Compound	Symmetry	System	measured	Functional	Remark	Result
Sn2WO5	C2/m	-	-	DFT-r2SCAN	-	magnetization M 0.00 μB/atom
BiCl3	Cmcm	-	-	r2SCAN+D4	-	minimum energy spacing between the highest and second-highest valence bands near the band edge 0.00 eV; hole effective mass in the lightest direction 1.42 m0; hole effective mass in the heaviest direction 3.20 m0; splitting between the top two valence bands at the VBM 0.05 eV; average in-plane mh* 1.67 m0
tetragonal Cs2CdH4	I4/mmm, #139	-	-	r2SCAN+rVV10	-	average volume per atom 19.7 A^3/atom
Ba2In3Ga	Cm	-	-	isotropic Eliashberg theory in PBEsol	-	isotropic Migdal–Eliashberg critical temperature 0.0 K
orthorhombic Hg2SiO4	Fddd, #70	-	-	r2SCAN+rVV10, averaged at 300 K	-	average hole effective mass 1.97 m0
tetragonal BaPb3Se4	I4/mmm, #139	-	-	r2SCAN+rVV10	-	hole effective mass in the heaviest direction 0.23 m0; splitting between the top two valence bands at the VBM 0.33 eV; minimum energy separation to the next conduction band for states near the CBM 0.11 eV; minimum energy spacing between the highest and second-highest valence bands near the band edge 0.14 eV; averaged effective mass of the heavier carrier type (electron or hole) 0.21 m0
tetragonal MnRh2H	I-4m2, #119	-	-	DFT-r2SCAN	-	average volume per atom 11.2 A^3/atom
rhombohedral RaSiCl6	R-3m, #166	-	-	DFT (LDA)	-	TD-DFT reflectivity R at λ = 58.4 nm 13.9 %; TD-DFT reflectivity R at λ = 30.4 nm 0.40 %; attenuation length at a wavelength of 58.4 nm from time-dependent DFT 9.1 nm; attenuation length at a wavelength of 30.4 nm from time-dependent DFT 202.6 nm; attenuation length at λ = 30.4 nm normalized to its value at λ = 58.4 nm 22.3
tetragonal As8O4	I-42m, #121	-	-	an independent-particle absorption spectrum (r2SCAN, shifted to HSE06's gap)	-	Δn at 589 nm 0.005; refractive index at a wavelength of 589 nm 3.02; calculated absorption onset offset E_onset − Eg 0.27 eV
Tm4IrHg3	Cmmm	-	-	DFT-r2SCAN	4f levels left out	calculated band gap Eg 0.00 eV
ZrBeB4	Cmmm	-	-	DFT (LDA)	-	attenuation length at a wavelength of 30.4 nm from time-dependent DFT 12.2 nm; attenuation length at a wavelength of 58.4 nm from time-dependent DFT 10.1 nm; TD-DFT reflectivity R at λ = 30.4 nm 3.02 %; TD-DFT reflectivity R at λ = 58.4 nm 29.2 %
KCuHg2S3	Cc	element: K	-	a learned potential, harmonic, on a structure that the potential relaxed and DFT didn't	-	minimum optical mode frequency at Γ from a machine-learning force field (MLFF, imaginary modes negative) 29 cm⁻¹; MLIP highest zone-center phonon frequency without the non-analytical correction 365 cm⁻¹; lowest phonon frequency at cell-doubling wavevectors from a machine-learning potential (negative if imaginary) 24 cm⁻¹; largest imaginary phonon frequency from a machine-learning potential (given as negative, 0 if none) 0 cm⁻¹; highest phonon wavenumber calculated with a machine-learning force field 372 cm⁻¹; first moment of the normalised phonon DOS from a machine-learned potential 153 cm⁻¹
MgRh6P4	P-6m2	-	volume 13.69 Å³/atom (diffraction)	DFT-PBE	-	average volume per atom 14.0 A^3/atom
cubic K2LiScH6	Fm-3m, #225	-	-	r2SCAN+rVV10	-	heat of formation -0.41 eV per atom
Na2PtH4	I4/mmm	-	-	PBEsol, with HSE06's band energies	-	τm (holes) 2 fs; mobility of holes along the most favourable axis, computed using full matrix elements 2 cm2/V·s; density of states effective mass m*d of holes from HSE06 bands 8.14 m0; hole mobility parallel to the c axis of a uniaxial crystal 2 cm2/V·s; absolute value of the Seebeck coefficient S at p = 10¹⁸ cm⁻³ (p-type, same model) 710 μV K⁻¹; weighted hole mobility μ(m*_DOS/me)^(3/2) 30 cm2/V·s
orthorhombic TlBaO3	Imma, #74	-	-	DFT-r2SCAN	-	average volume per atom 15.8 A^3/atom
orthorhombic zinc imide (ZnNH)	Pca21, #29	-	-	DFT-r2SCAN	-	conduction-band density of states effective mass 0.24 m0; electron effective mass in the lightest direction 0.16 m0; heaviest principal electron mass 0.57 m0; energy of the next band above the CBM at the same k-point, relative to the CBM 2.55 eV; density of states effective mass of holes mdh 1.58 m0; hole effective mass in the lightest direction 0.25 m0
tetragonal Li5Hg2Bi5	P4/mmm, #123	-	-	r2SCAN+rVV10	-	magnetization M 0.00 μB/atom
tetragonal SrRu2P2	I4/mmm, #139	wavelength: 633, thickness: 10	-	DFT-r2SCAN	-	lowest principal plasma energy 3.38 eV; reflectivity R(λ = 633 nm) 45 %; plasmonic FOM (−Re ε/Im ε) at 633 nm 0.00; lightness index L* 69; a* 7; b* (yellowness/blueness) -4
hexagonal RbNaO	P-62m, #189	-	-	r2SCAN+rVV10	-	D_calc 3.88 g cm⁻³; E_compound − E_competing phases 114 meV/atom; cohesive energy (E_coh) 2.76 eV per atom
InCr3O6	R3	-	-	r2SCAN+U+rVV10	-	magnetization M 0.30 μB/atom
rhombohedral potassium hexachlorostannate (K2SnCl6)	R-3, #148	-	K2SnCl6 (Fm-3m): formation enthalpy -362.9 kcal/mol (single crystal)	r2SCAN+rVV10	-	heat of formation -1.79 eV per atom
tetragonal SrTa2Cl12	P4/nbm, #125	-	-	r2SCAN+rVV10	-	magnetization M 0.00 μB/atom
hexagonal Ba2NiIrBr	P-6m2, #187	-	-	phonons alone in PBEsol, at 300 K	-	electron mean free path at room temperature 10.9 nm